DFT results

We ran r2SCAN, averaged at 300 K on MgHfN₂ (I4₁/amd) and found that its average effective mass of holes is 0.631 m_0.
In experiments on GaSe (phase not stated), the hole mass is 0.5 m_e (density-of-states, approximate value, p-type, Hall constant). When GaSe (C2/m) is calculated with r2SCAN+rVV10, averaged at 300 K, the average effective mass of holes is 0.33 m_0.
We ran r2SCAN, averaged at 300 K on Ba2BiSbO6 (R-3) and found that its average effective mass of holes is 0.81 m_0.
When InS (C2/m) is calculated with r2SCAN, averaged at 300 K, the average effective mass of holes is 0.39 m_0.
We ran r2SCAN+rVV10, averaged at 300 K on CsInSe₂ (I-42d) and found that its average effective mass of holes is 0.92 m_0.
We ran r2SCAN+D4, averaged at 300 K on GeSe (Pnma) and found that its average effective mass of holes is 0.87 m_0.
We ran PBE, averaged at 300 K on LiSbS₂ (R-3m) and found that its average effective mass of holes is 0.92 m_0.
When CuTeSCl (P21/c) is calculated with r2SCAN+rVV10, averaged at 300 K, the average effective mass of holes is 2.99 m_0.
We ran a calculation of effective masses (r2SCAN on HSE06's structure, without spin-orbit coupling) on β-Ga₂Se₃ and found that its average effective mass of holes is 0.78 m_0, its electron effective mass for density of states calculations is 0.19 m_0, its smallest principal value of the conduction-band effective mass tensor is 0.17 m_0, its maximum directional electron effective mass is 0.23 m_0, its vertical energy gap from the conduction band edge to the next band up is 0.63 eV and its hole density-of-states effective mass is 1.45 m_0.
Experiment gives CuCl (F-43m) a hole mass of 2 m_e (experimental value from a literature table). We ran r2SCAN+rVV10, averaged at 300 K on CuCl (Fm-3m) and found that its average effective mass of holes is 1.05 m_0.
We ran a calculation of effective masses (r2SCAN on HSE06's structure, without spin-orbit coupling) on Ba₂CdTeO₆ (Fm-3m) and found that its average effective mass of holes is 2.52 m_0, its electron effective mass for density of states calculations is 0.26 m_0, its smallest principal value of the conduction-band effective mass tensor is 0.27 m_0, its maximum directional electron effective mass is 0.27 m_0, its vertical energy gap from the conduction band edge to the next band up is 3.52 eV and its hole density-of-states effective mass is 7.75 m_0.
When Ba₂FeTaO₆ (P4/mmm) is calculated with r2SCAN, averaged at 300 K, the average effective mass of holes is 0.70 m_0.